At the HSEsol level, MnO4V2 [Fd-3m, cubic] shows a formation energy of -2.62 eV per atom.

At the revPBE+D3 level, monoclinic O2W [P2_1/c, monoclinic] shows a unit cell dimension a of 5.583 Å, a b-axis lattice constant of 4.925 Å, a c-axis lattice parameter of 5.680 Å and an angle β between lattice vectors a and c of 120.77 °. Measurements on it find a = 5.575, b = 4.9, c = 5.663 Å (polycrystal, powder X-ray diffraction, on the paper's own axes).